First-principles data

| crystal | space group | theory | volume [Å³ per atom] | measured |
|---|---|---|---|---|
| Lu4O7S | Cm, #8 | MACE-MPA-0+D3(BJ) (machine-learned potential) | 13 | - |
| WCr2 | P63/mmc | r²SCAN | 13 | - |
| Mn3CrCo4Ge4 | C2/m | PET-OMat-S (machine-learned potential) | 12 | - |
| potarite (HgPd) | P4/mmm, #123 | LDA | 16 | volume 16.95 Å³/atom (diffraction) |
| CoCuPdSn | P3m1, #156 | r²SCAN | 16 | - |
| TiAuZn2 | F-43m | PBEsol | 15 | - |
| Fe3S4 | P63/m | PET-OMat-S (machine-learned potential) | 16 | Fe3S4 (R-3m): volume 17.13 Å³/atom (diffraction) |
| CoNb3Rh2 | C2/m, #12 | PBEsol | 15 | - |